DFT results

PBE+D3 predicts that KO3Br [R3m] (-3% biaxial strain in the (0001) plane) has a volume of 17.2 Å³/atom. In the lab, unstrained KO3Br (R3m) shows a volume of 16.95 Å³/atom (diffraction).
rev-vdW-DF2 gives PtPdTeSe3 [Pc, #7] (+2% biaxial strain in the (001) plane) a volume of 23.4 Å³/atom.
PET-OMAD-S (machine-learned potential) predicts that ZnHgSeTe [R3m, #160] has a volume of 28.3 Å³/atom.
DFT-r2SCAN predicts that RuNiSi4 [R-3m, #166] has a volume of 13.9 Å³/atom.
DFT (LDA) predicts that GaScO3 [C2/m, #12] has a volume of 10.7 Å³/atom.
DFT-r2SCAN gives InAgO [Cmme] a volume of 19.1 Å³/atom.
PET-MAD-S 1.6 (machine-learned potential) gives In3Ga5P8 [P3m1, #156] a volume of 22.3 Å³/atom.
rSCAN gives Co7Si4 [P-6m2, #187] (remark: doubtful) a volume of 11.2 Å³/atom.
rev-vdW-DF2 predicts that α-SnS [Pnma] has a volume of 24.6 Å³/atom. Experiment gives it a volume of 24.19 Å³/atom (diffraction).
DFT-PBEsol predicts that Pd8Ge3Si [P-6m2, #187] has a volume of 14.5 Å³/atom.
PET-MAD-S 1.6 (machine-learned potential) gives Ga3AlAs4 [R3m] (-1% uniaxial strain along [1-100]) a volume of 22.7 Å³/atom.
DFT-r2SCAN predicts that SrCu2As2 [P-3m1, #164] has a volume of 20.6 Å³/atom.
DFT-PBE predicts that YSc6InN8 [Pmm2] has a volume of 12.1 Å³/atom.
SevenNet-0 (machine-learned potential) gives Bi2Se2Te [I-4m2, #119] a volume of 37.1 Å³/atom. Measurements on Bi2Se2Te (R-3m) find a volume of 29.43 Å³/atom (diffraction).
DFT-r2SCAN predicts that Zr2GeO6 [P-3m1, #164] has a volume of 10.4 Å³/atom.
DFT-r2SCAN gives KLaZrTiO6 [I-4, #82] (+1.5% biaxial strain in the (001) plane) a volume of 13.1 Å³/atom.
DFT (LDA) gives Al3NPAs [P3m1, #156] a volume of 17.1 Å³/atom.
rev-vdW-DF2 predicts that CrGaS2Cl2 [Pmm2, #25] has a volume of 20.3 Å³/atom.
DFT-PBEsol gives HfZrTa3NbC6 [Cm, #8] (+0.75% uniaxial strain along [001]) a volume of 11.5 Å³/atom.
DFT-r2SCAN predicts that Sr2TiNbO6 [P4/mmm, #123] (-3% biaxial strain in the (001) plane) has a volume of 12.0 Å³/atom.
MEAM (force field) predicts that Fe4Co [Fmmm] has a volume of 11.6 Å³/atom.
SevenNet-l3i5 (machine-learned potential) predicts that SiSn [Cm, #8] (-2% uniaxial strain along [010]) has a volume of 27.0 Å³/atom.
PET-OMat-S (machine-learned potential) predicts that YBO3 [Pnma, #62] (at 3 GPa) has a volume of 10.7 Å³/atom. As measured, YBO3 (Cmcm) at ambient pressure has a volume of 10.89 Å³/atom (diffraction).
PBE+D3(BJ) predicts that Zr2SSe3 [P-3m1] (remark: doubtful) has a volume of 23.7 Å³/atom.